Computed values

formula; space group; case; functional; remark; result; measured
Zn₄Pd₂Pt₃(112̄0) surface; P3̄m1; 8.5 Å film; r2SCAN+rVV10+SOC; doubtful: it includes the strain energy of another functional's geometry; surface energy per unit area 1.80 J m⁻²; -
SnCu₂Au₂Sb(100) surface; I4mm; 4.2 Å film; r2SCAN meta-GGA; -; surface energy per unit area 0.69 J m⁻²; -
In2Al3As3Sb2; Imm2; neutral Sb-on-Al antisite (site 3 of 3), 50-atom cell; DD-RSH-CAM; -; "calculated largest spacing between adjacent energy levels near the Fermi level 0.716 eV; calculated E_LUMO − E_HOMO 0.716 eV"; -
hexagonal Y₂O₃; P3̄m1; Rh replacing Y, 1 in 12; HSE06 hybrid DFT; -; "calculated largest spacing between adjacent energy levels near the Fermi level 3.883 eV; calculated E_LUMO − E_HOMO 3.883 eV"; undoped Y2O3 (bixbyite, Ia-3): band gap = 5.5 eV
Ag₄Cl₃Br; I4̄2m; Se replacing Cl (site 2 of 2), 1 in 12; HSE06 hybrid DFT; -; "calculated largest spacing between adjacent energy levels near the Fermi level 1.771 eV; calculated E_LUMO − E_HOMO 0.000 eV"; -
Co₆V₇; -; (101̄1)-oriented slab, about 8 Å thick, with Fe for the outermost Co; DFT (PBEsol); doubtful: the cells may differ in a second way, such as a distortion that only some of them made, so their differences needn't come from the stated change; net spin moment 0.23 μB per atom; -
NbPt6Ga; P4/mmm; neutral Pt-on-Ga antisite, 32-atom cell, from the pure elements; DFT (PBEsol); -; formation energy E_f 1.69 eV; -
PdAg₅Sc₂In₄; I4mm; -; r2SCAN meta-GGA; -; "density of states within about 0.4 eV of the Fermi energy 0.316 states/eV per atom; enthalpy of mixing ΔH_mix from the P4/mmm end members In₂ScPd₃ and In₂ScAg₃ -12.00 meV atom⁻¹"; -
Zr₂BrCl₅; Amm2; Se replacing Cl (site 1 of 3), 1 in 20; HSE06+D3(BJ); doubtful: a missing or small moment may come from starting with too little spin, or none; calculated E_LUMO − E_HOMO 0.000 eV; -
fergusonite TaLuO₄; C2/c; -; HSEsol; -; "calculated largest spacing between adjacent energy levels near the Fermi level 5.555 eV; calculated E_LUMO − E_HOMO 5.555 eV"; -
WCo₂Si₂; I4/mmm; -; MACE-MPA-0 (machine-learned potential); -; "C44 106.2 GPa; Poisson's ratio from the Hill-averaged bulk and shear moduli 0.399; aggregate compressional wave velocity V_P 5.848 km s⁻¹; polycrystalline transverse sound velocity 2.399 km s⁻¹; Debye temperature from elastic wave velocities 356.7 K"; -
Zr₂YN₃(001) surface; I4/mmm; 13.9 Å film; HSE06 hybrid DFT; -; calculated bandgap energy 0.00 eV; -
Ir2BiAsS2; P21; -; r2SCAN meta-GGA; -; "polycrystalline transverse sound velocity 2.891 km s⁻¹; Debye temperature from elastic wave velocities 363.5 K"; -
Al₂Mg₆Sr; P4/mmm; -; WC; -; atomic volume 24.1 Å3/atom; -
YFe6Si6; P6/mmm; -; r2SCAN meta-GGA; -; "density of states within about 0.4 eV of the Fermi energy 0.469 states/eV per atom; spin polarization near E_F -15.40 %; largest atomic spin magnetic moment 2.221 μB"; -
In₈Te₃Se₃S₂; Pm; neutral S on the In site (site 8 of 8), 32-atom cell, from the pure elements; SevenNet-l3i5+D3(BJ) (machine-learned potential); doubtful; formation energy E_f 1.24 eV; -